{"formula": "InZr₂C", "sg": "R3m", "xc": "HSE06 hybrid DFT", "remark": "without LO-TO splitting", "highest phonon wavenumber at q = 0 (without LO–TO splitting) [cm^-1]": 588}
{"formula": "InPO₄", "sg": "F4̄3m", "xc": "B3LYP", "volume per atom [Å³/atom]": 22.5, "expt.": "InPO4 (Cmcm): volume 11.75 Å³/atom (diffraction)"}
{"formula": "Ga₆N₅As", "sg": "P31m", "xc": "DFT (PBEsol)", "isotropic aggregate V_S [km/s]": 3.775, "Debye temperature from elastic constants [K]": 533.9}
{"formula": "W₂InKO₈", "sg": "P3̄m1", "xc": "DFT (PBEsol)", "volume per atom [Å³/atom]": 17.9, "expt.": "W2InKO8 (P-3c1): volume 17.56 Å³/atom (diffraction)"}
{"formula": "SbScO3", "sg": "R3m", "xc": "SCAN0", "calculated band gap E_g [eV]": 5.59}
{"formula": "InSbF₆", "sg": "C2/m", "xc": "DFT (PBEsol)", "calculated band gap E_g [eV]": 2.83}
{"formula": "SnPb", "sg": "R3̄m", "case": "uniaxial [11̄00] strain of -3%", "xc": "HSE06 hybrid DFT", "volume per atom [Å³/atom]": 38.0}
{"formula": "Ru3RhSn8", "sg": "P422", "case": "+1% biaxial strain in the (100) plane", "xc": "MACE-MPA-0 (machine-learned potential)", "wavenumber of the lowest-lying optical phonon at the Brillouin zone centre (negative if imaginary) [cm^-1]": 61.46}
{"formula": "BaCsN₃O₆", "sg": "R3", "xc": "r2SCAN meta-GGA", "calculated band gap E_g [eV]": 2.72}
{"formula": "CuSrSeF", "sg": "P4/nmm", "case": "uniaxial [110] strain of +1%", "xc": "HISS", "volume per atom [Å³/atom]": 18.4, "expt.": "unstrained CuSrSeF (P4/nmm): volume 18.25 Å³/atom (diffraction)"}
{"formula": "Al₂In₃P₃As₂", "sg": "Imm2", "case": "under biaxial strain of +2% in the (001) plane", "xc": "PET-MAD-S 1.6 (machine-learned potential)", "strain energy [meV per atom]": 5.643, "avg. in-plane stress (+ = tension) [GPa]": 1.817}
{"formula": "Co₆VTiSc₄", "sg": "C2/m", "xc": "PET-OMat-S (machine-learned potential)", "bulk modulus K [GPa]": 127}
{"formula": "BaSr2CdTe4", "sg": "Cmmm", "xc": "r2SCAN meta-GGA", "wavenumber of the lowest-lying optical phonon at the Brillouin zone centre (negative if imaginary) [cm^-1]": 31.60, "relative permittivity ε_r (electronic contribution, averaged over directions)": 6.663, "n_∞ (orientational average)": 2.581}
{"formula": "ZnRuZrHf", "sg": "I4/mmm", "xc": "DFT (PBEsol)", "remark": "without LO-TO splitting", "highest phonon wavenumber at q = 0 (without LO–TO splitting) [cm^-1]": 229}
{"formula": "Al₄CO₄", "sg": "Cmc2₁", "case": "uniaxial [010] strain of +2%", "xc": "r²SCAN+D3(BJ)-ATM", "wavenumber of the lowest-lying optical phonon at the Brillouin zone centre (negative if imaginary) [cm^-1]": 155.5, "relative permittivity ε_r (electronic contribution, averaged over directions)": 3.132, "n_∞ (orientational average)": 1.770, "expt.": "unstrained Al4CO4 (orthorhombic): refractive index 1.985 (at 589 nm, least principal value)"}
{"formula": "SnLa₃O", "sg": "Pm3̄m", "xc": "HSE06 hybrid DFT", "density of states within about 0.2 eV of the Fermi energy [states/eV per atom]": 0.760}
{"formula": "Zn₄SSe₃", "sg": "Cm", "xc": "WC", "remark": "doubtful: it includes the strain energy of another functional's geometry", "formation enthalpy [eV atom⁻¹]": -0.70}
{"formula": "Cs2ThPbSeS3", "sg": "Pm", "xc": "HSE06 hybrid DFT", "remark": "without LO-TO splitting", "highest phonon wavenumber at q = 0 (without LO–TO splitting) [cm^-1]": 275}
{"formula": "MoVP₂", "sg": "Pmc2₁", "xc": "PET-MAD-S 1.6 (machine-learned potential)", "volume per atom [Å³/atom]": 13.9}
{"formula": "SnGe₂SiS₈", "sg": "P4̄", "xc": "r2SCAN meta-GGA", "volume per atom [Å³/atom]": 24.9}
{"formula": "Ba4SbAs", "sg": "P4/mmm", "xc": "r2SCAN meta-GGA", "density ρ [g/cc]": 4.763, "average nearest-neighbor distance [Å]": 3.437, "lattice parameter a [Å]": 5.685, "lattice constant c [Å]": 8.046, "average distance from the Ba site to its 10 nearest neighbors [Å]": 3.806}
{"formula": "Zn₂CuBS₄", "sg": "I4̄", "xc": "DFT-LDA", "harmonic mean of the directional hole effective masses [mₑ]": 0.448, "highest Gamma-point phonon wavenumber of the calculated cell [cm^-1]": 647.4}
{"formula": "InCuNiZr", "sg": "F4̄3m", "xc": "RPA@r²SCAN", "formation enthalpy [eV atom⁻¹]": -0.40}
{"formula": "ZnPdSr", "sg": "P6̄m2", "xc": "PET-OMat-S (machine-learned potential)", "bulk modulus K [GPa]": 47}